{"compound": "chalcopyrite CuGaSe2", "space_group": "I-42d", "system": "-0.8% biaxial strain in the (110) plane", "method": "hybrid DFT (HSE06)", "volume [Å³/atom]": 21.9, "experiment": "unstrained CuGaSe2 (I-42d): volume 21.76 Å³/atom (293 K, diffraction)"}
{"compound": "La5Ag2Sn", "space_group": "#140", "method": "DFT (r2SCAN)", "volume [Å³/atom]": 31.3}
{"compound": "cubic BaTiO3", "space_group": "Pm-3m", "system": "at 16 GPa", "method": "rigid-ion Morse (force field)", "volume [Å³/atom]": 11.8, "experiment": "BaTiO3 (Pm-3m) at ambient pressure: volume 12.86 Å³/atom (diffraction)"}
{"compound": "Fe6BSi2", "space_group": "#189", "system": "+1.5% biaxial strain in the (0001) plane", "method": "DFT (PBEsol)", "volume [Å³/atom]": 10.5}
{"compound": "CoNiInSb", "space_group": "#51", "system": "+1.5% biaxial strain in the (100) plane", "method": "DFT (PBEsol)", "volume [Å³/atom]": 17.0}
{"compound": "Ti5Fe3", "space_group": "Cmmm", "method": "DFT (LDA)", "volume [Å³/atom]": 12.8}
{"compound": "MnPd3Ni4", "space_group": "#139", "method": "DFT (r2SCAN)", "volume [Å³/atom]": 12.7}
{"compound": "Hf4TiSe5Te5", "space_group": "#156", "system": "+0.75% uniaxial strain along [1-100]", "method": "r2SCAN+rVV10", "volume [Å³/atom]": 27.5}
{"compound": "CuAg3Au3In5", "space_group": "P3m1", "method": "PET-OMat-S (machine-learned potential)", "volume [Å³/atom]": 22.6}
{"compound": "InGa3Sb2As2", "space_group": "#156", "method": "PET-MAD-S 1.6 (machine-learned potential)", "volume [Å³/atom]": 27.3}
{"compound": "La4Rh4InGa", "space_group": "C2/m", "method": "optPBE-vdW", "volume [Å³/atom]": 23.3}
{"compound": "YSc4N5", "space_group": "R-3m", "system": "+1% uniaxial strain along [1-100]", "method": "DFT (PBEsol)", "volume [Å³/atom]": 11.9}